1. YIr3 in Pm-3m: r²SCAN density 16.88 g/cc, cohesion energy 6.81 eV per atom, density of states at the Fermi energy 1.01 per eV per atom
2. Fe<sub>12</sub>As<sub>5</sub> in R32, no. 155: r²SCAN shear modulus 45 GPa, Young's modulus 120 GPa
3. MnCoGa in P3m1, no. 156: r²SCAN heat of formation -0.19 eV per atom
4. B20 RuGe in P2<sub>1</sub>3, no. 198: HSE06 computed smallest direct gap 0.70 eV, computed band gap including spin-orbit coupling 0.52 eV; vs measured: band gap = 0.15 eV (B20 cubic, ceramic, electrical resistivity)
5. orthorhombic SiSe<sub>2</sub>: rev-vdW-DF2 magnetic moment 0.00 μB per atom
6. Ca<sub>3</sub>PBr<sub>3</sub> in Pm-3m, no. 221: r2SCAN+rVV10 density 3.27 g/cc, energy relative to competing phases 20 meV atom⁻¹, cohesion energy 4.12 eV per atom
7. LiMgAlF<sub>6</sub> in P321, no. 150: derived from diffusion Monte Carlo on cohesion (with LDA's fixed nodes) and from the RPA on formation and cohesion (on r2SCAN's orbitals) RPA underestimate of E<sub>coh</sub> 0.24 eV per atom
8. La2Pd2O5 in P42/m: r2SCAN+rVV10 density 7.57 g/cc, energy relative to competing phases -62 meV atom⁻¹, cohesion energy 5.95 eV per atom; vs measured: density = 7.555 g/cm³ (powder, X-ray)
9. Ti<sub>5</sub>Ni<sub>3</sub> in R-3m, no. 166, double counting: fixed, bands: pbesol, kelvin: 600: PBEsol+DMFT at 600 K with a fixed double counting, paramagnetic E<sub>g</sub> (DMFT, paramagnetic) 0.0 eV, m*/m<sub>band</sub> (DMFT) 1.27, γ<sub>DMFT</sub> per f.u. 34.5 mJ/(mol K²), largest screened local moment along one axis from paramagnetic DMFT 0.32 Bohr magnetons, maximum DMFT instantaneous local moment √⟨m_z²⟩ 1.67 Bohr magnetons
10. Ge<sub>3</sub>Te<sub>4</sub> in R-3m, no. 166: r²SCAN atomic volume 28.1 Å³/atom
11. MgP<sub>4</sub> in P2<sub>1</sub>/c, no. 14: HSE06 computed bandgap energy 1.20 eV
12. antiperovskite Sc3AlC in Pm-3m, (310) surface: r²SCAN surface energy γ 1.90 J m-2
13. Cr<sub>3</sub>GeN(001) in P-42<sub>1</sub>m, no. 113: r²SCAN surface energy γ 1.43 J m-2
14. Ba<sub>10</sub>Cu<sub>5</sub>O<sub>17</sub> in P-1, no. 2: r²SCAN shear modulus 38 GPa, Young's modulus 99 GPa
15. PdGa2 in Fm-3m: r²SCAN magnetic moment 0.00 μB per atom
16. Y<sub>4</sub>Zr<sub>3</sub>O<sub>12</sub> in P-1, no. 2: HSE06 with spin-orbit coupling E<sub>g</sub>,dir − E<sub>g</sub> (HSE06+SOC) 0.13 eV, HSE06 band gap reduction due to spin-orbit coupling 0.00 eV
17. Fe<sub>8</sub>Al(310) in I4/mmm, no. 139: r²SCAN surface energy γ 2.38 J m-2
18. Ta3Sn in Pm-3n, (110) surface: r²SCAN surface energy γ 2.22 J m-2
19. cubic K3Sb in Fm-3m: HSE06 computed bandgap energy 1.36 eV; vs measured: band gap = 1.4 eV (cubic, p-type)
20. Cs<sub>2</sub>LiGaF<sub>6</sub> in P-3m1, no. 164: HSE06 computed smallest direct gap 8.81 eV
21. NbNi<sub>5</sub> in F-43m, no. 216: the RPA on formation and cohesion (on r2SCAN's orbitals) cohesive energy E<sub>coh</sub> from ACFDT-RPA 4.87 eV per atom, energy of formation from the elements within the RPA -0.167 eV per atom
22. YAg4Al2 in I4/mmm: r²SCAN compression modulus 102 GPa
23. CaNbO<sub>4</sub> in P-1, no. 2: HSEsol computed bandgap energy 4.78 eV
24. Li<sub>2</sub>Sn(OH)<sub>6</sub> in P2<sub>1</sub>/c, no. 14: r²SCAN compression modulus 47 GPa
25. Na<sub>3</sub>BiO<sub>4</sub> in P2/c, no. 13: r²SCAN compression modulus 69 GPa
26. SrMg<sub>4</sub>Au in Pmma, no. 51: HSE06 computed bandgap energy 0.00 eV
27. K<sub>2</sub>BaF<sub>4</sub> in I4<sub>1</sub>/amd, no. 141: r²SCAN heat of formation -3.42 eV per atom
28. LaAs<sub>2</sub> in P2<sub>1</sub>/c, no. 14: r²SCAN shear modulus 40 GPa, Young's modulus 99 GPa
29. Rb<sub>4</sub>As<sub>2</sub>S<sub>5</sub> in Cm, no. 8: r2SCANh computed smallest direct gap 3.14 eV, computed band gap including spin-orbit coupling 2.99 eV, density 2.91 g/cc, energy relative to competing phases 27 meV atom⁻¹
30. LiCaAsO4 in Pnma: r²SCAN compression modulus 67 GPa
31. Sc4Ir3 in R-3: r²SCAN density 10.38 g/cc, energy relative to competing phases 44 meV atom⁻¹, cohesion energy 6.32 eV per atom, density of states at the Fermi energy 0.30 per eV per atom
32. La<sub>3</sub>Mn<sub>2</sub>S<sub>6</sub>Cl in P2<sub>1</sub>, no. 4: r²SCAN atomic volume 24.0 Å³/atom